Simulation summary

Calculations on Sn substituting for Bi in TlCu2BiCl6 in R-3 (1 in 4) with r²SCAN yield a lattice constant a of 6.903 Å, a lattice constant c of 21.42 Å, a mean distance from the doped site to its 6 nearest neighbours of 2.729 Å and a change in volume per atom of -0.332 %.

Calculations on Bi incorporated on the Mg sublattice (Bi$_\text{Mg}$) (site 2 of 2) in V$_2$Mg$_3$O$_8$ in Cmce (substitution level 1/6) with PBEsol yield a substitution energy of 5.45 eV.

With rev-vdW-DF2, we obtain for LaAuGa2 in Cmcm (remark: doubtful: it includes the strain energy of another functional's geometry) an energy of formation of -0.71 eV/atom.

With HSE06, we obtain for Rh$_7$Ru in Fm$\bar{3}$m a density of states within about 0.4 eV of the Fermi level of 0.939 states/eV per atom.

With r²SCAN, we obtain for RhNbCa in P4/nmm a lattice constant a of 3.229 Å and a lattice constant c of 12.37 Å.

Calculations on the (110) surface of LiZrRhSn in F-43m (9.0 Å film) with r²SCAN yield an ionization energy of 3.11 eV.

With PBEsol, we obtain for manganese substituting for iron (Mn<sub>Fe</sub>) in cubic EuFe<sub>4</sub>Sb<sub>12</sub> in Im-3 (1 out of 8) (remark: not the ground state) a lattice constant a of 9.083 Å and a mean distance from the doped site to its 6 nearest neighbours of 2.603 Å.

With HSE06, we obtain for Se substituting for Si in Lu2SiO5 in P21/c (1 in 4) a calculated widest gap near the Fermi level of 4.691 eV and a calculated gap between filled and empty levels of 4.691 eV. Measurements on undoped Lu2SiO5 (C2/c) find an optical gap of 6.6 eV (8 K).

With PBEsol, we obtain for a neutral missing Zr atom (VZr) (next to 6 Al, 7 Au and 1 Ni) in Al$_2$Au$_3$NiZr$_2$ in P3m1 (32-atom cell, μ$_i$ = μ$_i$(pure element)) a defect formation energy of 2.92 eV.

With EV93, we obtain for In$_4$ZnPd in P4/mmm a density of states within about 0.2 eV of the Fermi level of 0.352 states/eV per atom.

With r²SCAN, we obtain for the neutral H interstitial (H$_\text{i}$) in Sn$_3$La$_4$Sr$_2$O$_2$ in I4/mmm (33-atom simulation cell) a largest shift of a host atom of 0.140 Å.

With PBEsol, we obtain for a (0001) slab of 1T-NiLi$_2$O$_2$ (t$_{film}$ = 14.8 Å) (remark: doubtful: two programs disagree under PBEsol) a calculated band gap of 1.09 eV.

With r2SCAN+SOC, we obtain for a two-dimensional structure of TaHf$_3$Se$_8$ in P2/m (layer number N = 1) a density of states within about 0.2 eV of the Fermi level of 0.297 states/eV per atom.

Calculations on neutral antisite As on the Sb sublattice (AsSb) (site 4 of 4) in In$_8$PAs$_3$Sb$_4$ in Pm (32-atom simulation cell) with LDA yield a calculated gap between filled and empty levels of 0.000 eV.

Calculations on Au3Cu8 in C2/m with PBEsol yield a density of states within about 0.4 eV of the Fermi level of 0.299 states/eV per atom.

With PET-MAD-S 1.6 (machine-learned potential), we obtain for W$_5$MoBa$_2$Se$_6$ in Pm an energy of formation of -0.79 eV/atom.

Calculations on the neutral H interstitial (H$_\text{i}$) in AlCu$_7$ in Fm$\bar{3}$m (32-atom simulation cell) with HSE06 yield a density of states within about 0.4 eV of the Fermi level of 0.202 states/eV per atom.

Calculations on Pt$_4$Sr$_3$Ge$_2$ in C2/m with r²SCAN yield a volume of 23.3 Å³/atom.

With HISS, we obtain for a (010) slab of MoW$_2$Nb in Immm (t$_{film}$ = 4.5 Å) a density of states within about 0.2 eV of the Fermi level of 0.886 states/eV per atom.

Calculations on MoZrTi$_2$Se$_3$S$_5$ in Cm with r²SCAN (remark: doubtful: it includes the strain energy of another functional's geometry) yield an energy of mixing from Ti2ZrMoSe8 and Ti2ZrMoS8 in the C2/m structure of -1.048 meV/atom.

Calculations on neutral antisite Ir on the vanadium sublattice (Ir$_\text{V}$) (site 2 of 2) in Ir$_3$Ru$_3$V$_2$ in P$\bar{6}$m2 (24-atom simulation cell) with PBEsol yield a density of states within about 0.4 eV of the Fermi level of 0.805 states/eV per atom.

With PBEsol, we obtain for stannite-type SnHgCu$_2$S$_4$ a volume of 21.0 Å³/atom.

Calculations on a two-dimensional structure of ReMoTaSe$_6$ in Cm (layer count 2) with r2SCAN+rVV10 (remark: doubtful) yield an ionization energy of 5.17 eV.

Calculations on C incorporated on the N sublattice (CN) in AgH$_3$NBr in P2$_1$/m (substitution level 1/12) with SCAN+rVV10 (remark: doubtful: it includes the strain energy of another functional's geometry) yield a substitution energy of 2.72 eV.

Calculations on a neutral Sc vacancy (site 2 of 2) in Sc3Ti2TaN6 in C2/m (36-atom cell) with HSE06 yield a density of states within about 0.4 eV of the Fermi level of 0.224 states/eV per atom.

With HSEsol, we obtain for WTiP$_2$ in P$\bar{3}$m1 a density of states within about 0.2 eV of the Fermi level of 0.314 states/eV per atom and a mean Fermi velocity of 4.082 10⁵ m/s.

With M08-SO, we obtain for Cd$_5$Zn$_3$SeTe$_7$ in Pmm2 a median energy of the optical transitions of 6.448 eV.

With HISS, we obtain for ZnLiFrPo$_2$ in I$\bar{4}$m2 a calculated smallest direct gap of 1.532 eV.

Calculations on the neutral La self-interstitial (La$_\text{i}$) in La$_3$GeSe$_2$ in Immm (30-atom cell, μ$_i$ = μ$_i$(pure element)) with rev-vdW-DF2 (remark: doubtful: it includes the strain energy of another functional's geometry) yield a defect formation energy of 4.36 eV.

With HSE06, we obtain for CoNiCu2 in P-6m2 a density of states within about 0.4 eV of the Fermi level of 0.263 states/eV per atom, a spin polarisation near the Fermi level of -13.82 % and a largest spin moment on one atom of 2.104 μB.

Calculations on Al incorporated on the Si sublattice (AlSi) (site 7 of 8) in ordered Hf$_{0.375}$Ti$_{0.625}$Si in Pm (12.5% Al-doped) with PBEsol yield a density of states within about 0.4 eV of the Fermi level of 0.413 states/eV per atom.

Calculations on a (100) slab of SnGa$_2$ZnSr in Imm2 (t$_{film}$ = 6.7 Å) with HISS yield a calculated band gap of 0.00 eV.